First-principles data

Task: estimate the HSE06 result for CsRb2BiF6 in R3, No. 146 ((0001)-plane biaxial strain: -1%).
Answer: computed band gap 6.22 eV

Task: estimate the HSE06 result for MoIr2Si2 in P-3m1.
Answer: elastic constant C33 260.6 GPa, elastic constant C44 88.59 GPa, Poisson's ratio (Hill average) 0.349, longitudinal speed of sound in a polycrystal 5.345 km/s, transverse speed of sound in a polycrystal 2.572 km/s and elastic Debye temperature 352.7 K

Q: What does HSE12s give for Ti2NbBi in P4/mmm, No. 123?
A: The elastic Debye temperature is 348.1 K.

Q: What does Tersoff (force field) give for BeO in P42/mnm, No. 136 ((001)-plane biaxial strain: +1.2%)?
A: The volume is 8.1 Å³ per atom.
Experiment gives unstrained BeO (P42/mnm) a volume of 6.97 Å³/atom (diffraction).

Q: What does HSE06 give for Au2SnSb2 in R-3m, No. 166?
A: The computed band gap is 0.00 eV.

Task: estimate the PET-MAD-S 1.6 (machine-learned potential) result for HfZrRuZn in I4/mmm (on the lattice of HfNbRuZn) (remark: doubtful: it relaxed to a cell whose proportions differ from the given one's by over 8%; without LO-TO splitting).
Answer: highest zone-center phonon frequency 232 cm⁻¹

Q: What does HSE06 give for SrNiP in P-6m2, No. 187?
A: The density of states within about 0.2 eV of the Fermi level is 0.354 states/eV per atom and the mean Fermi velocity is 6.575 10⁵ m/s.

Q: What does PBEsol give for LaZrSbO6 in P312, No. 149?
A: The lowest optical phonon at the zone centre (negative if imaginary) is 90.55 cm⁻¹, the mean electronic relative permittivity is 4.268, the mean lattice thermal conductivity at 300 K is 5.052 W/(m K), the lattice thermal conductivity across the c axis at 300 K is 5.413 W/(m K), the lattice thermal conductivity along the c axis at 300 K is 4.330 W/(m K) and the mean lattice thermal conductivity at 300 K with a single isotope of each element is 5.068 W/(m K).

Task: estimate the PBEsol result for Zr2N2O in I4/mmm, No. 139.
Answer: bulk modulus 156 GPa

Q: What does MACE-MPA-0 (machine-learned potential) give for IrGe in P213, No. 198?
A: The volume is 14.7 Å³ per atom.
When IrGe (Pnma) is measured, the volume is 15.37 Å³/atom (diffraction).

Q: What does PBEsol give for TiRuRhIn in F-43m?
A: The Drude plasma energy (mean over directions) is 1.746 eV, the resistivity times mean free path, ρλ (mean over directions) is 65.64 10⁻¹⁶ Ω m², the Poisson's ratio (Hill average) is 0.304, the longitudinal speed of sound in a polycrystal is 5.777 km/s, the transverse speed of sound in a polycrystal is 3.065 km/s and the elastic Debye temperature is 412.4 K.

Q: What does PBEsol give for Hf2V3Co in R-3m?
A: The volume is 15.1 Å³ per atom.

Task: estimate the HLE17 result for SrPbF6 in Fm-3m (on the lattice of SrThF6).
Answer: computed band gap 3.93 eV

Task: estimate the HSE12+SOC result for LuMo5 in P4/mmm, No. 123 (+0.5% [100] uniaxial strain).
Answer: density of states within about 0.2 eV of the Fermi level 0.572 states/eV per atom, energy relative to the unstrained cell 0.416 meV/atom and uniaxial stress, positive in tension 1.553 GPa

Q: What does HSE06 give for MgLaCuGa2 in I-4m2, No. 119?
A: The density of states within about 0.2 eV of the Fermi level is 0.385 states/eV per atom.

Q: What does AM05 give for wurtzite InN (-1.6% [11-20] uniaxial strain)?
A: The volume is 15.7 Å³ per atom.
Experiment gives unstrained InN (P63mc) a volume of 15.39 Å³/atom (diffraction).

Task: estimate the MACE-MPA-0 (machine-learned potential) result for NiCu3Ag2 in P-3m1 (remark: without LO-TO splitting).
Answer: highest zone-center phonon frequency 245 cm⁻¹

Q: What does HSE06 give for HfTiSn2C4 in P3m1?
A: The bulk modulus is 153 GPa.

Task: estimate the HSE06 result for L12 TiIr3 in Pm-3m, No. 221.
Answer: density of states within about 0.2 eV of the Fermi level 0.486 states/eV per atom and mean Fermi velocity 5.732 10⁵ m/s

Q: What does PBEsol give for ordered PtSi0.75Ge0.25 in Pm, No. 6?
A: The lowest optical phonon at the zone centre (negative if imaginary) is 19.37 cm⁻¹.

Q: What does r2SCAN give for CdO in P63/mmc?
A: The bulk modulus is 120 GPa.
Experimentally, CdO (Fm-3m) has a bulk modulus of 147 GPa (powder, high-pressure X-ray diffraction).

Q: What does PET-OMAD-S (machine-learned potential) give for ordered In0.2Al0.8Sb0.2As0.8 in R3m, No. 160 ((11-20)-plane biaxial strain: -0.5%)?
A: The lowest optical phonon at the zone centre (negative if imaginary) is 35.44 cm⁻¹.

Task: estimate the PET-MAD-S 1.6 (machine-learned potential) result for NaAsS2 in C2/c, No. 15.
Answer: formation energy -0.73 eV per atom

Q: What does r2SCAN give for Mo2VSi3 in Amm2, No. 38?
A: The density of states within about 0.2 eV of the Fermi level is 0.514 states/eV per atom.

Task: estimate the PBEsol result for zinc-blende ZnTe (+1.6% [111] uniaxial strain).
Answer: energy relative to the unstrained cell 1.651 meV/atom and uniaxial stress, positive in tension 1.264 GPa

Q: What does PET-MAD-S 1.6 (machine-learned potential) give for ZrNb3N4 in I4/mmm, No. 139 (remark: without LO-TO splitting)?
A: The highest zone-center phonon frequency is 513 cm⁻¹.

Task: estimate the HSE06 result for Ba2ZnO2Cl2 in C2/m, No. 12.
Answer: mean distance from Cl to its 12 nearest neighbours 3.470 Å

Task: estimate the HSE06 result for BaPdZn2 in R-3m, No. 166 (+3.6% biaxial strain in (0001), no Poisson relaxation) (remark: without LO-TO splitting).
Answer: highest zone-center phonon frequency 133 cm⁻¹

Q: What does PBEsol+U give for NiWO4 in P2/c (remark: not the ground state)?
A: The computed band gap is 2.39 eV.
When it is measured, the band gap is 3.0 eV (monoclinic wolframite, powder, 300 K, optical absorption).

Q: What does r2SCAN give for CdPb4S5 in Immm, No. 71?
A: The mean electron effective mass is 0.23 electron masses.

Task: estimate the PBEsol result for PdZn3 in Cmcm, No. 63.
Answer: electron-phonon coupling constant λ 0.438 and electrons' mean free path at 300 K 10.26 nm

Task: estimate the PET-OMat-S (machine-learned potential) result for ZnSnSbBi in R3m, No. 160.
Answer: volume 34.6 Å³ per atom